First-principles data

crystal	space group	system	theory	result	experiment
lutetium (Lu)	#194	-1% uniaxial strain along [0001]	PBE+SOC	DOS near EF (about ±0.2 eV) 1.563 states/eV per atom; mean magnitude of the group velocity on the Fermi surface 3.280 10⁵ m/s	-
Li	Im-3m	-	DFT-r2SCAN	DOS near EF (about ±0.2 eV) 0.436 states/eV per atom; mean magnitude of the group velocity on the Fermi surface 9.323 10⁵ m/s; Drude plasma energy ħω_p averaged over directions 6.972 eV; ρ × λ (directional average) 9.639 10⁻¹⁶ Ω m²	plasma energy 6.4 eV (by fitting optical data)
TiTaMo₂	#99	-	DFT-PBEsol	DOS near EF (about ±0.2 eV) 1.009 states/eV per atom; mean magnitude of the group velocity on the Fermi surface 4.527 10⁵ m/s; G_VRH 79.46 GPa; E_Hill 211.0 GPa; second-order elastic constant C11 348.0 GPa; second-order elastic constant C12 152.2 GPa	-
purple gold (AuAl₂)	-	+1.6% biaxial strain in the (110) plane	DFT-PBEsol	DOS near EF (about ±0.2 eV) 0.307 states/eV per atom; mean magnitude of the group velocity on the Fermi surface 10.61 10⁵ m/s; Drude plasma energy ħω_p averaged over directions 7.555 eV; ρ × λ (directional average) 10.12 10⁻¹⁶ Ω m²; elastic strain energy 4.337 meV atom⁻¹; ⟨σ∥⟩ (tension positive) 2.511 GPa	-
rutile-type ruthenium(IV) oxide	-	-1% uniaxial strain along [001]	DFT (LDA)	DOS near EF (about ±0.2 eV) 0.581 states/eV per atom; elastic strain energy 1.405 meV atom⁻¹; applied uniaxial stress (σ > 0 for tension) -4.284 GPa	-
B2 cobalt aluminide	-	-	DFT-PBEsol	DOS near EF (about ±0.2 eV) 0.420 states/eV per atom; mean magnitude of the group velocity on the Fermi surface 3.211 10⁵ m/s; Drude plasma energy ħω_p averaged over directions 4.021 eV; ρ × λ (directional average) 17.16 10⁻¹⁶ Ω m²	-
rock-salt CdTe	Fm-3m	-	RPBE	DOS near EF (about ±0.2 eV) 0.438 states/eV per atom; mean magnitude of the group velocity on the Fermi surface 5.195 10⁵ m/s; total energy per atom referenced to the zinc-blende (B3) structure 223.1 meV atom⁻¹	-
AlAg	#129	-	DFT-PBE	DOS near EF (about ±0.2 eV) 0.394 states/eV per atom; mean magnitude of the group velocity on the Fermi surface 8.904 10⁵ m/s	-
L12 Pd₃Pb	-	-	DFT-r2SCAN	DOS near EF (about ±0.2 eV) 0.300 states/eV per atom; mean magnitude of the group velocity on the Fermi surface 2.553 10⁵ m/s	-
hexagonal molybdenum phosphide	-	-	DFT (LDA)	DOS near EF (about ±0.2 eV) 0.372 states/eV per atom; mean magnitude of the group velocity on the Fermi surface 6.477 10⁵ m/s	-
YC6	Pm-3m	-	DFT-PBEsol	DOS near EF (about ±0.2 eV) 0.214 states/eV per atom	-
HfMoCO	#156	on the lattice of HfMoCN	PW91	DOS near EF (about ±0.2 eV) 0.442 states/eV per atom; mean magnitude of the group velocity on the Fermi surface 2.430 10⁵ m/s	-